compound  space group  case  method  V/N [Å^3/atom]  measured
Y<sub>4</sub>AuZn  P4/mmm, No. 123  -  r2SCAN meta-GGA  27  -
CaMg<sub>2</sub>Sb<sub>2</sub>  P-3m1, No. 164  +1.5% uniaxial strain along [11-20]  BLYP  30  unstrained CaMg2Sb2 (P-3m1): volume = 28.51 Å³/atom (diffraction)